Relaxed structures from a DFT study of Hf on La's site in La2O3 (P-3m1)

They can include metastable forms and reference structures, such as a clean host or a free molecule. Learned potentials proposed many of the starting structures, and made any amorphous part.

A periodic cell (HfLa23O36, charge +1), relaxed in r2SCAN with forces of up to 0.17 eV/Å left:
60
Lattice="7.8705 0 -6.1266 -3.9353 6.8161 -6.1266 3.9353 6.8161 6.1266" pbc="T T T"
O 4.016 9.139 -8.38
O 5.916 5.721 -8.343
O 1.944 5.823 -8.344
La 3.943 4.576 -7.634
La 5.907 7.928 -7.569
La 2.032 8.034 -7.614
O 5.797 3.586 -6.229
O 3.951 6.907 -6.164
O 2.071 10.176 -6.187
O 5.912 10.256 -6.16
O 2.046 3.482 -6.128
O 7.83 6.745 -6.051
O -0.06 6.846 -6.045
La 3.999 2.324 -4.618
La 1.954 5.649 -4.571
La -1.988 5.662 -4.638
La 5.937 5.686 -4.615
La -0.022 8.999 -4.593
La 3.945 9.102 -4.58
La 7.888 9.105 -4.612
La 5.969 12.581 -4.635
Hf 8.046 2.382 -4.333
O 6.267 1.389 -4.163
O -0.002 4.531 -3.966
O 3.985 11.394 -3.984
O 7.854 4.36 -3.93
O 3.968 4.584 -3.907
O 1.974 7.925 -3.919
O -2.158 8.018 -3.939
O 5.906 7.965 -3.939
O 7.85 11.37 -3.944
O -0.012 2.241 -2.244
O 3.964 2.282 -2.15
O 9.826 5.681 -2.247
O -0.005 9.017 -2.196
O 7.898 9.091 -2.184
O 1.988 12.49 -2.244
O 1.98 5.606 -2.064
O 5.972 5.706 -2.146
O 3.943 9.12 -2.132
La 1.912 1.116 -1.499
La -0.078 4.48 -1.469
La 4.046 4.596 -1.512
La 1.99 7.928 -1.487
La 5.932 7.998 -1.497
La 9.867 7.953 -1.498
La 0.009 11.353 -1.538
La 3.963 11.407 -1.541
La 7.931 4.557 -1.427
O 0.05 13.454 -0.145
O 3.975 6.81 -0.037
O 7.993 6.869 0.038
O 1.931 10.247 -0.005
O 1.474 3.107 0.244
La 1.94 5.673 1.493
La 5.926 5.704 1.493
La 3.945 9.085 1.481
O 3.92 4.488 2.04
O 1.974 7.924 2.123
O 5.952 7.979 2.121

A periodic cell (HfLa23O36, atomic moments summing to 0.5 μB), relaxed in r2SCAN with forces of up to 0.12 eV/Å left:
60
Lattice="7.8705 0 -6.1266 -3.9353 6.8161 -6.1266 3.9353 6.8161 6.1266" pbc="T T T"
O 1.943 5.824 -8.356
O 5.916 5.712 -8.339
O 3.947 9.083 -8.323
La 3.937 4.575 -7.651
La 2.002 8.019 -7.579
La 5.908 7.952 -7.61
O 5.735 3.607 -6.257
O 2.085 10.202 -6.192
O 5.926 10.251 -6.18
O 2.04 3.491 -6.144
O -0.061 6.828 -6.071
O 3.932 6.877 -6.135
O 7.82 6.733 -6.05
La -1.984 5.629 -4.654
La 4.033 2.331 -4.599
La 1.955 5.654 -4.552
La 5.904 5.708 -4.624
La 3.931 9.112 -4.589
La 7.89 9.089 -4.624
La 5.992 12.603 -4.648
La -0.087 9.027 -4.544
Hf 8.121 2.415 -4.278
O 6.293 1.405 -4.18
O 0.009 4.523 -3.953
O -2.176 7.905 -3.96
O 5.893 7.981 -3.954
O 4.008 11.399 -4
O 7.85 11.355 -3.956
O 7.745 4.386 -3.942
O 3.958 4.586 -3.883
O 1.967 7.928 -3.929
O -0.009 2.247 -2.227
O 9.81 5.75 -2.229
O 0.05 8.976 -2.168
O 7.899 9.09 -2.206
O 1.991 12.485 -2.247
O 3.956 2.293 -2.12
O 5.977 5.72 -2.135
O 3.946 9.13 -2.15
O 1.985 5.599 -2.037
La -0.032 11.337 -1.592
La 3.961 11.413 -1.555
La 1.909 1.101 -1.491
La -0.084 4.494 -1.465
La 7.953 4.524 -1.469
La 4.066 4.606 -1.49
La 2.015 7.918 -1.475
La 5.936 8.003 -1.511
La 9.86 7.975 -1.493
O 0.044 13.389 -0.173
O 4.028 6.852 -0.068
O 1.953 10.222 0.01
O 7.999 6.911 0.066
O 1.479 3.108 0.262
La 1.911 5.613 1.537
La 5.964 5.726 1.487
La 3.949 9.076 1.495
O 3.985 4.537 1.99
O 1.982 7.917 2.106
O 5.967 7.999 2.141
